- Sn3GeC10 in R3m: PBEsol density of states within about 0.4 eV of the Fermi level 0.109 states/eV per atom
- In9GaPb2 in P4/mmm, +1.5% biaxial strain in the (010) plane: LDA density of states within about 0.4 eV of the Fermi level 0.475 states/eV per atom
- AlGa5N4Sb2 in P3m1: PBEsol density of states within about 0.4 eV of the Fermi level 0.197 states/eV per atom
- HfCuSi in Pnma: rSCAN density of states within about 0.4 eV of the Fermi level 0.391 states/eV per atom
- Zn6Au2PdTa3 in Cmmm: PBEsol density of states within about 0.4 eV of the Fermi level 0.394 states/eV per atom, shear modulus (Hill average) 56.88 GPa, Young's modulus (Hill average) 152.8 GPa, Poisson's ratio (Hill average) 0.343, longitudinal speed of sound in a polycrystal 4.261 km/s, transverse speed of sound in a polycrystal 2.084 km/s
- Pd7Pt5 in Cm: r2SCAN density of states within about 0.4 eV of the Fermi level 1.544 states/eV per atom
- Al3CuLiNiZr3 in P-62c, pressurized to 12 GPa: vdW-DF2 density of states within about 0.4 eV of the Fermi level 0.644 states/eV per atom
- double perovskite IrZnLa2O6, pressurized to 7.5 GPa: OFR2 density of states within about 0.4 eV of the Fermi level 0.488 states/eV per atom, spin polarisation near the Fermi level -32.92 %, largest spin moment on one atom 0.543 μB [lab value: IrZnLa2O6 (monoclinic double perovskite, P21/c) at ambient pressure: ordered moment 0.87 μB (for Ir, 1.8 K, neutron powder diffraction)]
- Ga2NP in Cm: LDA density of states within about 0.4 eV of the Fermi level 0.029 states/eV per atom
- In2Au in Pnma, +1.6% (100) biaxial strain, out-of-plane dimension fixed: AM05 density of states within about 0.4 eV of the Fermi level 0.406 states/eV per atom
- MoTaCN in P3m1, P3m1 atomic arrangement with 6% mixed pairs: vdW-DF2 density of states within about 0.4 eV of the Fermi level 0.391 states/eV per atom
- Pt4Mg2SrSi4 in I-42m, pressurized to 5 GPa: rev-vdW-DF2 density of states within about 0.4 eV of the Fermi level 0.282 states/eV per atom
- La3GeS2 in C2/m, Immm order: HSE06 density of states within about 0.4 eV of the Fermi level 0.271 states/eV per atom
- PbPt10Ge in Pmmm, cell parameters taken from Pt10SnPb: r2SCAN density of states within about 0.4 eV of the Fermi level 0.798 states/eV per atom, shear modulus (Hill average) 34.37 GPa, Young's modulus (Hill average) 97.40 GPa, Poisson's ratio (Hill average) 0.417, longitudinal speed of sound in a polycrystal 3.560 km/s, transverse speed of sound in a polycrystal 1.345 km/s
- Al2VTi3N2 in P-3m1, P-3m1 atomic arrangement with 17% mixed pairs: PBEsol density of states within about 0.4 eV of the Fermi level 0.496 states/eV per atom, energy relative to the P3m1 order 0.108 meV/atom
- Ir10TiTa in Pmmm: LDA density of states within about 0.4 eV of the Fermi level 0.767 states/eV per atom